Calculated properties

Calculations on KCdPuCl6 (P-31c) with r2SCAN+U yield a volume of 31.7 Å³ per atom.
With r2SCAN meta-GGA, we obtain for Sc6AsSe2S3 (C2/m) a volume of 19.0 Å³ per atom.
Calculations on ordered CaCuSb0.5P0.5 (P-6m2) with r2SCAN meta-GGA yield a volume of 20.9 Å³ per atom.
Calculations on the Sr-Rh-Cu-Zn compound Sr2Rh3CuZn4 (P-4m2) with r2SCAN meta-GGA yield a volume of 18.6 Å³ per atom.
Calculations on sodium uranium hafnium sulfide (Na4UHf3S8) (R-3m) with r2SCAN meta-GGA yield a volume of 20.3 Å³ per atom.
With r2SCAN meta-GGA, we obtain for palladium platinum boride (Pd4Pt2B) (Fddd) a volume of 14.1 Å³ per atom.
Calculations on La3B4 (Immm) with r2SCAN meta-GGA yield a volume of 19.7 Å³ per atom.
Calculations on Cr2PaIO8 (Cmmm) with r2SCAN meta-GGA yield a volume of 12.2 Å³ per atom.
With r2SCAN meta-GGA, we obtain for the Ti-Nb-Rh compound TiNbRh2 (P4/mmm) a volume of 15.2 Å³ per atom.
As measured, C8H8B2F4 (P21/c) has a volume of 10.03 Å³/atom (150 K, diffraction). With r2SCAN+rVV10, we obtain for C8H8B2F4 (P2_1/c) a volume of 9.3 Å³ per atom.
Calculations on LiAcS2O8 (P-3m1) with r2SCAN meta-GGA yield a volume of 13.4 Å³ per atom.
With r2SCAN+rVV10, we obtain for cesium mercury neptunium sulfide (Cs2HgNp3S8) (R3m) a volume of 33.0 Å³ per atom.
Calculations on Ba2CaS3 (P-3m1) with r2SCAN+rVV10 yield a volume of 29.2 Å³ per atom.
With r2SCAN meta-GGA, we obtain for the Sr-Al compound Sr8Al7 (P2_13) a volume of 34.6 Å³ per atom.
Calculations on TlSrUCl6 (P-31c) with r2SCAN+U yield a volume of 35.3 Å³ per atom.
With r2SCAN meta-GGA, we obtain for lanthanum rhodium aluminum silicide (La3RhAl3Si2) (P-62m) a volume of 22.1 Å³ per atom.
Calculations on Sr3In3Al (C2/m) with r2SCAN meta-GGA yield a volume of 32.4 Å³ per atom.
Calculations on AgTl2AsCl6 (I4/m) with r2SCAN+rVV10 yield a volume of 26.0 Å³ per atom.
With r2SCAN meta-GGA, we obtain for FeRuSi2 (P4/mmm) a volume of 11.4 Å³ per atom.
With r2SCAN meta-GGA, we obtain for Hf6BSb2 (P-62m) a volume of 19.7 Å³ per atom.
Experiment gives Gd3Fe5O12 (Ia-3d) a volume of 12.12 Å³/atom (diffraction). With r2SCAN+U, we obtain for gadolinium iron oxide (Gd3Fe5O12) (Ia-3d) a volume of 12.2 Å³ per atom.
Calculations on Co2IrPt3 (Cmmm) with r2SCAN meta-GGA yield a volume of 13.9 Å³ per atom.
With r2SCAN+rVV10, we obtain for Rb2SiSe4 (C2/m) a volume of 32.0 Å³ per atom.
Calculations on the V-Ni-Pt compound V2NiPt5 (Pbam) with r2SCAN meta-GGA yield a volume of 14.3 Å³ per atom.
Calculations on C13H10BrNO2 (P-1) with r2SCAN+rVV10 yield a volume of 10.2 Å³ per atom.
Calculations on KCrW2O8 (P-3m1) with r2SCAN+U yield a volume of 16.3 Å³ per atom.
With r2SCAN meta-GGA, we obtain for rubidium thallium lead fluoride (Rb2TlPbF6) (C2) a volume of 20.3 Å³ per atom.
Calculations on Y4AuZn2Al (R-3m) with r2SCAN meta-GGA yield a volume of 23.0 Å³ per atom.
Calculations on tantalum boride (Ta8B11) (Imm2) with r2SCAN meta-GGA yield a volume of 10.4 Å³ per atom.
Calculations on ScZrIrAg (F-43m) with r2SCAN meta-GGA yield a volume of 18.4 Å³ per atom.
Calculations on Y3Au2Zn2Si4 (Immm) with r2SCAN meta-GGA yield a volume of 19.0 Å³ per atom.
With r2SCAN meta-GGA, we obtain for the Mg-In-Sn compound MgIn8Sn2 (C2/m) a volume of 28.5 Å³ per atom.